Computed values

According to GW (G₀W₀@LDA), rocksalt sodium bromide in Fm-3m, #225 (+3% biaxial strain in the (111) plane) has a calculated band gap of 6.4 eV. Experiment gives unstrained NaBr (Fm-3m) a band gap of 7.1 eV. According to HSE03, rutile tin(IV) oxide in P4_2/mnm, #136 (-1.5% biaxial strain in the (001) plane) has a calculated band gap of 2.6 eV. In the lab, unstrained SnO2 (P42/mnm) shows a band gap of 3.6 eV (300 K, optical). At the DFT-LDA level, TaRu3 in Pm-3m, #221 shows a calculated band gap of 0.0 eV. At the PBE0@PBE level, GaBPSb in P3m1, #156 (+4.5% biaxial strain in the (0001) plane, other dimensions held) shows a calculated band gap of 1.5 eV. At the HSE06@PBE level, AlAs (aluminium arsenide) (-3% uniaxial strain along [111], other dimensions held) shows a calculated band gap of 1.8 eV. Measurements on unstrained AlAs (F-43m) find a band gap of 2.16 eV (approximate). According to DFT (PBEsol), Zn2SeTe in P-4m2, #115 (+3% uniaxial strain along [001]) has a calculated band gap of 0.8 eV. As measured, unstrained ZnSe0.5Te0.5 (alloy, F-43m) has a band gap of 2.12 eV. At the PBE0 level, Sc2AlN3 in I4/mmm shows a calculated band gap of 2.0 eV. According to AM05, ZrGa2Al in Fm-3m, #225 (on the lattice of ZrCu2Al) has a calculated band gap of 0.0 eV. At the hybrid DFT (HSE06) level, anatase hafnium(IV) oxide shows a calculated band gap of 6.1 eV. Experiment gives HfO2 (amorphous) a band gap of 5.7 eV (electron energy loss spectroscopy). According to LAK, hcp elemental lithium has a calculated band gap of 0.0 eV. Experimentally, Li (phase not stated) has a band gap of 0 eV (a metal, no gap). At the DFT (PBE) level, Ga2PAs in P-4m2, #115 (on the lattice of In2PAs) shows a calculated band gap of 0.0 eV. Experiment gives unstrained Ga2PAs (alloy, F-43m) a band gap of 2.0 eV (300 K). At the PBE0@PBE level, c-boron monophosphide (+2.4% uniaxial strain along [001]) shows a calculated band gap of 2.4 eV. In the lab, unstrained BP (zinc blende, F-43m) shows a band gap of 2.0 eV. According to MS2, AlBN2 in R3m (-1.5% biaxial strain in the (0001) plane) has a calculated band gap of 3.1 eV. According to MS2, Li6BiSb in P4/mmm, #123 (1 + 1 superlattice) has a calculated band gap of 0.5 eV. At the HSE06@PBE level, Li2ZrN2 (lithium zirconium nitride) in P-3m1, #164 (+1.6% biaxial strain in the (0001) plane) shows a calculated band gap of 3.1 eV. At the BLYP level, A15 V3Co (on the lattice of V3Ir) shows a calculated band gap of 0.0 eV. At the DFT (PBEsol) level, Cs3NaI4 in Pm-3m shows a calculated band gap of 3.2 eV. At the GW (G₀W₀@PBE) level, antifluorite Na2S in Fm-3m (+2% biaxial strain in the (001) plane) shows a calculated band gap of 4.1 eV. According to HSE06@PBE, MgO (magnesium monoxide) (-2.4% biaxial strain in the (001) plane) has a calculated band gap of 6.7 eV. Experiment gives unstrained MgO (rock salt, Fm-3m) a band gap of 7.83 eV. At the DFT (PBEsol) level, antifluorite dilithium selenide (+1% uniaxial strain along [111]) shows a calculated band gap of 2.8 eV. At the PBE0@PBE level, PbSb2O6-type calcium metaantimonate in P-31m, #162 shows a calculated band gap of 5.4 eV. Experimentally, CaSb2O6 (P-31m) has a band gap of 3.6 eV (layered structure). At the PBE0 level, 3C-carborundum in F-43m, #216 (+1% uniaxial strain along [110]) shows a calculated band gap of 2.9 eV. When unstrained SiC (zincblende, F-43m) is measured, the band gap is 2.42 eV (300 K, indirect). At the r²SCAN+D3(BJ) level, CsCl-type CsBr in Pm-3m shows a calculated band gap of 5.3 eV. Measurements on it find a band gap of 7.3 eV. At the r²SCANh level, AlSb (aluminium antimonide) shows a calculated band gap of 1.9 eV. Measurements on it find a band gap of 1.58 eV (zincblende, 300 K). At the PBE0@PBE level, PbF2 (plumbous fluoride) in Fm-3m, #225 (at 15 GPa) shows a calculated band gap of 6.2 eV. Measurements on PbF2 (CaF2 type, Fm-3m) at ambient pressure find a band gap of 5.0 eV (approximate). At the WC level, Zn2SSe in P3m1, #156 shows a calculated band gap of 1.4 eV. At the PBE0@PBE level, B3 beryllium telluride (at 2 GPa) shows a calculated band gap of 3.2 eV. Experiment gives BeTe (F-43m) at ambient pressure a band gap of 2.8 eV (indirect). At the GW (G₀W₀@PBE) level, zinc-blende AlP in F-43m (at 6 GPa) shows a calculated band gap of 2.2 eV. Measurements on AlP (zincblende, F-43m) at ambient pressure find a band gap of 2.43 eV (300 K, indirect). According to DFT (PBEsol), delafossite silver indium oxide (-0.5% biaxial strain in the (0001) plane) has a calculated band gap of 0.3 eV. When unstrained AgInO2 (α, delafossite, R-3m) is measured, the band gap is 1.92 eV. According to DFT (PBE), Li3Bi in Fm-3m (on the lattice of Li3Sb) has a calculated band gap of 0.4 eV. Experimentally, unstrained Li3Bi (Fm-3m) has a band gap of 0.7 eV (thermal gap). At the DFT (r2SCAN) level, rock-salt BaS in Fm-3m shows a calculated band gap of 2.5 eV. As measured, BaS (Fm-3m) has a band gap of 3.81 eV (NaCl structure, 2 K, indirect, X-Gamma). According to DFT (PBEsol), Nb (columbium) (-0.75% biaxial strain in the (001) plane) has a calculated band gap of 0.0 eV. Experimentally, unstrained Nb (Im-3m) has a band gap of 0 eV (a metal, no gap).